* Zn2Cd2SeTe3 (space group P3m1): DFT (PBEsol) (remark: without LO-TO splitting) maximum zone-center phonon frequency (no LO-TO splitting) 214 cm^-1
* RbMg4P2Bi (space group R-3m): DFT (PBEsol) (remark: without LO-TO splitting) maximum zone-center phonon frequency (no LO-TO splitting) 380 cm^-1
* SnCu2Br6 (space group R-3), at 2 GPa: PET-MAD-S 1.6+D3(BJ) (machine-learned potential) (remark: without LO-TO splitting) maximum zone-center phonon frequency (no LO-TO splitting) 216 cm^-1
* PbCd4S4Se (space group R3m): DFT (PBEsol) (remark: without LO-TO splitting) maximum zone-center phonon frequency (no LO-TO splitting) 297 cm^-1
* Al2Mg2Te4Se (space group P-3m1), +1% uniaxial strain along [1-100], other dimensions held: PET-OMAD-S+D3(BJ) (machine-learned potential) (remark: without LO-TO splitting) maximum zone-center phonon frequency (no LO-TO splitting) 413 cm^-1
* Pd2W (space group Immm), +2% biaxial strain in the (001) plane: PET-MAD-S 1.6 (machine-learned potential) (remark: without LO-TO splitting) maximum zone-center phonon frequency (no LO-TO splitting) 227 cm^-1
* AlZrC2 (space group P4/mmm): SevenNet-0 (machine-learned potential) (remark: without LO-TO splitting) maximum zone-center phonon frequency (no LO-TO splitting) 725 cm^-1
* CuLaS2 (space group P3m1): optB88-vdW (remark: without LO-TO splitting) maximum zone-center phonon frequency (no LO-TO splitting) 316 cm^-1
* Ag2CdPbS2Se2 (space group Fmm2), +1.2% shear strain between [100] and [010]: MACE-MPA-0 (machine-learned potential) (remark: without LO-TO splitting) maximum zone-center phonon frequency (no LO-TO splitting) 254 cm^-1
* Al4BNSb4 (space group R3m): PET-OMat-S (machine-learned potential) (remark: without LO-TO splitting) maximum zone-center phonon frequency (no LO-TO splitting) 682 cm^-1
* WMoGe2Si2 (space group C2/m): DFT (PBEsol) (remark: without LO-TO splitting) maximum zone-center phonon frequency (no LO-TO splitting) 386 cm^-1
* AgNi2Sb (space group Fm-3m): r2SCAN meta-GGA (remark: without LO-TO splitting) maximum zone-center phonon frequency (no LO-TO splitting) 190 cm^-1
* In2K3I5 (space group I4/mmm): PET-OMat-S (machine-learned potential) (remark: without LO-TO splitting) maximum zone-center phonon frequency (no LO-TO splitting) 108 cm^-1
* RhNb (space group P2/m): PET-OMat-S (machine-learned potential) (remark: without LO-TO splitting) maximum zone-center phonon frequency (no LO-TO splitting) 203 cm^-1
* CoPdO2 delafossite, +1.2% biaxial strain in the (0001) plane: r2SCAN meta-GGA (remark: without LO-TO splitting) maximum zone-center phonon frequency (no LO-TO splitting) 708 cm^-1 [lab value: unstrained CoPdO2 (delafossite, R-3m): highest zone-centre phonon 730 cm⁻¹ (single crystal)]
* HgCd4Te5 (space group I-4): DFT (PBEsol) (remark: without LO-TO splitting) maximum zone-center phonon frequency (no LO-TO splitting) 153 cm^-1
* I8BrCl3 (space group P1), -0.75% biaxial strain in the (100) plane: rVV10 (remark: without LO-TO splitting) maximum zone-center phonon frequency (no LO-TO splitting) 286 cm^-1
* BeLi2SiTe4 (space group I-4), at 4 GPa: r2SCAN meta-GGA (remark: without LO-TO splitting) maximum zone-center phonon frequency (no LO-TO splitting) 488 cm^-1
* In2MoNaF6 (space group Fm-3m): r2SCAN meta-GGA (remark: without LO-TO splitting) maximum zone-center phonon frequency (no LO-TO splitting) 530 cm^-1
* In2MgSc3 (space group P4/mmm): DFT (PBEsol) (remark: without LO-TO splitting) maximum zone-center phonon frequency (no LO-TO splitting) 263 cm^-1
* W2B (tungsten hemiboride) (space group I4/mcm), +4.5% uniaxial strain along [100], other dimensions held: PET-OMAD-S (machine-learned potential) (remark: without LO-TO splitting) maximum zone-center phonon frequency (no LO-TO splitting) 525 cm^-1
* RbYS2 (space group P63/mmc), +2.25% biaxial strain in the (10-10) plane, other dimensions held: PET-OMat-S (machine-learned potential) (remark: without LO-TO splitting) maximum zone-center phonon frequency (no LO-TO splitting) 290 cm^-1
* AuPt2Mg3 (space group P4/mmm), -0.75% biaxial strain in the (110) plane: HSE06 hybrid DFT (remark: without LO-TO splitting) maximum zone-center phonon frequency (no LO-TO splitting) 322 cm^-1
* VC (space group Cmcm): PET-OMat-S (machine-learned potential) (remark: without LO-TO splitting) maximum zone-center phonon frequency (no LO-TO splitting) 582 cm^-1
* TlCdAsCl6 (space group P312), on the lattice of TlCdSbCl6: DFT (PBEsol) (remark: without LO-TO splitting) maximum zone-center phonon frequency (no LO-TO splitting) 246 cm^-1
* scheelite zirconium orthogermanate, -0.8% biaxial strain in the (100) plane: PET-OMAD-S (machine-learned potential) (remark: without LO-TO splitting) maximum zone-center phonon frequency (no LO-TO splitting) 769 cm^-1 [lab value: unstrained ZrGeO4 (I41/a): highest zone-centre phonon 802 cm⁻¹ (powder, Raman spectroscopy)]
* NbO (space group Pm-3m), -0.5% uniaxial strain along [111]: r2SCAN meta-GGA (remark: without LO-TO splitting) maximum zone-center phonon frequency (no LO-TO splitting) 497 cm^-1
* Zn2CdCu3O6 (space group P3m1): r2SCAN meta-GGA (remark: without LO-TO splitting) maximum zone-center phonon frequency (no LO-TO splitting) 582 cm^-1
* NiV (space group P4/mmm): DFT (PBEsol) (remark: without LO-TO splitting) maximum zone-center phonon frequency (no LO-TO splitting) 286 cm^-1
* CrB-type strontium monosilicide: DFT (PBEsol) (remark: without LO-TO splitting) maximum zone-center phonon frequency (no LO-TO splitting) 353 cm^-1
* RbYIn2F6 (space group R3), at 3 GPa: r2SCAN meta-GGA (remark: without LO-TO splitting) maximum zone-center phonon frequency (no LO-TO splitting) 459 cm^-1
* Si4GeSn3 (space group Cmm2): PET-MAD-S 1.6 (machine-learned potential) (remark: without LO-TO splitting) maximum zone-center phonon frequency (no LO-TO splitting) 436 cm^-1